Calculated properties

C$_{5}$H$_{10}$N$_{2}$O$_{7}$P$_{2}$ [#2] (external pressure of 2 GPa) was studied in r2SCAN+D4, where its average volume per atom equals 8.3 Å³ per atom. As measured, C5H10N2O7P2 (P-1) at ambient pressure has a volume of 9.14 Å³/atom (298 K, diffraction).